Simulation summary

With PBE+D4, we obtain for BiSe3 (P4/mmm) a theoretical band gap of 0.00 eV.
Calculations on Li2ZnSnS4 (I-4) with DFT-PBE yield a theoretical band gap of 2.14 eV. When Li2ZnSnS4 (Pc) is measured, the band gap is 2.87 eV (powder, diffuse reflectance).